DFT results

Measurements on Sb4Te3 (R-3m) find a volume of 31.50 Å³/atom (293 K, diffraction). At the r2SCAN+rVV10 level, Sb<sub>4</sub>Te<sub>3</sub> (R-3m) shows a mean atomic volume of 32 A^3/atom.

According to r2SCAN meta-GGA, Pd6CuCd5 (Immm) has a ρ of 10.74 g/cm³, a decomposition energy ΔE<sub>d</sub> (compound minus competing phases) of 9 meV per atom, an atomisation energy per atom of 3.22 eV atom⁻¹ and an electronic density of states at the Fermi level N(E<sub>F</sub>) of 0.23 per eV per atom.

According to r2SCAN meta-GGA, In<sub>2</sub>NbO<sub>3</sub> (P6/mmm) has a ρ of 4.84 g/cm³, a decomposition energy ΔE<sub>d</sub> (compound minus competing phases) of 210 meV per atom, an atomisation energy per atom of 5.04 eV atom⁻¹ and an electronic density of states at the Fermi level N(E<sub>F</sub>) of 0.16 per eV per atom.

According to r2SCAN meta-GGA, Ba<sub>3</sub>O<sub>7</sub>V<sub>2</sub> (I4/mmm) has a mean atomic volume of 14 A^3/atom.

At the HSE06 hybrid DFT level, BaF<sub>8</sub>O<sub>2</sub>V<sub>2</sub> (I-42d) shows a ΔE<sub>f</sub> of -3.1 eV atom⁻¹.

According to r2SCAN+rVV10, Bi<sub>2</sub>IrO<sub>7</sub> (Imma) has a ρ of 8.71 g/cm³, an atomisation energy per atom of 4.09 eV atom⁻¹ and an electronic density of states at the Fermi level N(E<sub>F</sub>) of 0.048 per eV per atom.

At the r2SCAN meta-GGA level, NiO<sub>4</sub>Sr<sub>3</sub> (Pmmm) shows a magnetic moment per atom of 0.0 μB/atom.

According to r2SCAN+rVV10, Ge2WO7 (P-1) has a ρ of 6.61 g/cm³, a decomposition energy ΔE<sub>d</sub> (compound minus competing phases) of 32 meV per atom and an atomisation energy per atom of 5.69 eV atom⁻¹.

At the r2SCAN meta-GGA level, Er<sub>2</sub>O<sub>36</sub>Ru<sub>12</sub>Sr<sub>3</sub> (R-3m) shows a mean atomic volume of 13 A^3/atom.

According to r2SCAN+rVV10, the (011) surface of C26H22O2N6S16 (P-1) has a surface energy per unit area of 0.1 J/m^2.

In the lab, ScF3 (ScF3(II), orthorhombic, Pnma) shows a density of 4 g/cm³ (X-ray density, metastable phase made at 100 kbar). At the r2SCAN+U level, scandium fluoride (ScF<sub>3</sub>) (Pnma) (non-spin-polarized) shows a ρ of 3.98 g/cm³.

According to r2SCAN meta-GGA, LiCu2BP2O8(OH)2 (C2/c, monoclinic) has a shear modulus G of 48 GPa and an E of 116 GPa.